Computed values

| Formula | Space group | System | Theory | Volume [Å³ per atom] | experiment |
|---|---|---|---|---|---|
| CoPt₄ | R3̄m | ↑↑ spin arrangement | DFT-PBEsol | 14.3 | - |
| Ga₂AlB₂As₅ | Cm | - | DFT (r2SCAN) | 18.8 | - |
| stannite copper zinc germanium selenide | - | at p = 2 GPa | PET-OMAD-S (machine-learned potential) | 20.8 | Cu2ZnGeSe4 (I-42m) at ambient pressure: volume = 21.73 Å³/atom (diffraction) |
| Zn₂SSe | Cm | Cm-ordered, unlike-pair fraction 61% | DFT (r2SCAN) | 21.1 | - |
| PuMg₂ | Fd3̄m | - | DFT-PBEsol | 24.6 | - |
| Sc₃Ag₂Cu | P3̄m1 | - | DFT-PBEsol | 18.5 | - |
| YScTl₂Se₄ | P1̄ | P1̄ configuration | PET-MAD-S 1.6 (machine-learned potential) | 27.7 | - |
| Zr₂C (dizirconium carbide) | P3̄m1 | - | hybrid DFT (HSE06) | 17.3 | - |